Calculated properties

compound, symmetry, case, theory, remark, average volume per atom [Å^3/atom], measured
rhombohedral AlO3Sc, R-3c, -, PBEsol, -, 9.4, "AlO3Sc (Pnma): volume = 9.30 Å³/atom (283 K, diffraction)"
Mg2Sc2AlGaO8, Pm, +0.8% uniaxial strain along [100], PET-OMat-S (machine-learned potential), -, 11.4, -
rhombohedral AlInO4Zn, R3m, -, PBE, -, 11.6, -
orthorhombic Al3As4B, Amm2, Pm ordering, PET-OMat-S (machine-learned potential), -, 21.1, -
LiInTe2, P3m1, +2.25% biaxial strain in the (0001) plane, PET-MAD-S 1.6 (machine-learned potential), -, 33.9, -
trigonal ordered Cd0.5Zn0.5Se, P3m1, pressure: 2 GPa, PW91, -, 25.9, -
LiCo3Fe3Ge4, R3m, -0.5% biaxial strain in the (11-20) plane, PET-OMat-S (machine-learned potential), -, 12.5, -
orthorhombic Al3As2Ga2P3, Imm2, -, GFN1-xTB (tight binding), -, 22.0, -
orthorhombic Nb2O6SrTa, Amm2, -, SevenNet-l3i5 (machine-learned potential), -, 13.2, -
cubic Co2GePt, Fm-3m, -, r2SCAN, doubtful, 12.9, -
monoclinic CuP2S6V, C2, -, rev-vdW-DF2, -, 18.9, -
rhombohedral BiLa2O6Ti, R3, -, MACE-MPA-0+D3(BJ) (machine-learned potential), -, 16.0, -